InGa3As2Sb2 (Amm2, #38), at 6 GPa
functional: B3LYP+SOC
remark: doubtful: the k-mesh, or the interpolation on it, may be too coarse
calculated lowest direct band-gap energy E_dir: 0.466 eV

TeO2 (Fdd2, #43)
functional: r²SCAN
calculated lowest direct band-gap energy E_dir: 4.383 eV
experiment: TeO2 (alpha-TeO2 (paratellurite), P41212): smallest direct gap = 3.79 eV (powder, diffuse reflectance spectroscopy)

Pb4ZnS5 (I4, #79), on the lattice of Pb4CdS5
functional: mTASK
calculated lowest direct band-gap energy E_dir: 2.541 eV

Ba2HfZrO6 (P4/mmm, #123), -2.4% biaxial strain in the (001) plane
functional: LDA
calculated lowest direct band-gap energy E_dir: 3.195 eV